Simulation summary

Formula; Symmetry; System; observed; Functional; Remark; Result
zirconium ditelluride; P-3m1; ultrathin sheet, 3 layers; -; DFT (PBEsol); -; vacuum work function 5.0 eV
Cu4SbAs; P4mm; Ga atom occupying an As lattice site (Ga(As)), 1 in 4; -; optB88-vdW; -; density of electronic states g(E) within roughly 0.4 eV on either side of the Fermi level 0.325 states/eV per atom
cubic potassium hexabromoplatinate; Fm-3m; (111) surface, 6.1 Å film; -; HSE06@PBE; -; calculated bandgap 2.6 eV
NbV2Si6; C222; -; -; DFT (PBE); -; density of electronic states g(E) within roughly 0.2 eV on either side of the Fermi level 0.518 states/eV per atom
CoPt; -; (110) slab, about 11 Å thick; -; DFT (PBE); -; "density of electronic states g(E) within roughly 0.2 eV on either side of the Fermi level 1.256 states/eV per atom; largest single-site spin moment (m_max) 2.017 Bohr magnetons"
HfSSe; P3m1; ultrathin sheet, 5 layers; -; DFT (PBE); -; calculated bandgap 0.5 eV
hcp nickel; P63/mmc; substitutional Pt (Pt(Ni)), 4.17% Pt; -; DFT (PBEsol); -; "a 2.463 Å; unit-cell parameter c 4.047 Å; average distance from the dopant site to its 12 nearest neighbors 2.511 Å; lattice volume change on a per-atom basis 2.241 %"
Sc4Au4SnGe3; P-43m; -; -; DFT (PBEsol); doubtful: the gap is so narrow that the bands may be inverted; electron effective mass m* 0.58 m0
K3P; P63/mmc; neutral K vacancy (9-fold site), 24-atom cell; -; SCAN; -; largest single-site spin moment (m_max) 0.106 Bohr magnetons
Ni2AlSb; Pmn21; -; -; PET-OMat-S (machine-learned potential); -; atomic volume 15 Å^3/atom
BaSi; Cmcm; (001) surface, 10.2 Å film; -; DFT (PBEsol); -; vacuum work function 2.6 eV
nickel thiophosphate; C2/m; -; a = 5.81 Å (on the paper's own axes); PBE+D3(BJ); not the ground state; "a 5.770 Å; lattice constant b 9.985 Å; unit-cell parameter c 6.462 Å; mass per unit volume 3.476 g/cm^3; mean NN distance 2.125 Å; β angle of the conventional unit cell 107.5 degrees"
ReAg2Cl6; R-3; -; -; r2SCAN meta-GGA; -; calculated bandgap 1.3 eV
Sc2Al3InN6; Cm; -; -; DFT (PBE); -; E_f -1.0 eV/atom
Hf3ZrSe8; C2/m; neutral missing Hf atom (V(Hf)) (site 2 of 2), 24-atom cell, from the pure elements; -; PET-OMat-S+D3(BJ) (machine-learned potential); -; E_form 7.1 eV
Mo2S3Se; P2/m; ultrathin sheet, 2 layers; -; PBE+D3(BJ); -; calculated minimum direct energy gap 1.484 eV
TaSiAs; P4/nmm; (100) surface, 7.0 Å film; -; DFT (PBEsol); -; E_surf 2.1 J/m^2
VWCo2Si2; Pmc21; -; -; DFT (PBEsol); -; density of electronic states g(E) within roughly 0.4 eV on either side of the Fermi level 0.682 states/eV per atom
C11b molybdenum disilicide; -; (001) surface, 11.7 Å film; -; DFT (PBEsol); -; density of electronic states g(E) within roughly 0.2 eV on either side of the Fermi level 0.349 states/eV per atom
magnesium germanium nitride; P3m1; neutral missing Mg atom (V(Mg)), under -2.25% of biaxial strain in the (0001) plane (on the ordered crystal's own axes), 36-atom cell; MgGeN2 (Pna21): band gap 4.28 eV (film, optical transmittance); HSE06@PBE; -; "calculated largest gap near EF 1.360 eV; calculated electronic gap between occupied and empty levels 1.360 eV; net spin magnetic moment per cell 2 Bohr magnetons; largest single-site spin moment (m_max) 0.208 Bohr magnetons"
Ti2Co3Al3; R3m; (11-20) surface, 6.9 Å film; -; DFT (PBEsol); -; E_surf 1.5 J/m^2
antifluorite magnesium germanide; Fm-3m; (111) surface, 11.1 Å film; -; PBEsol+D3(BJ); -; valence band maximum below the vacuum level 2.9 eV
alpha-tin monoselenide; Pnma; ultrathin sheet, 2 layers; SnSe (orthorhombic (GeS-type, Pnma)): electron affinity 4.03 eV ((100) face, photoemission plus optical absorption); DFT-LDA; -; electron affinity χ 3.9 eV
CdSnAs2; R-3m; -; CdSnAs2 (chalcopyrite, I-42d): density 5.72 g/cm³; DFT (PBEsol); -; "a 3.967 Å; unit-cell parameter c 19.54 Å; mass per unit volume 7.125 g/cm^3; mean NN distance 2.808 Å; min. internuclear distance 2.807 Å"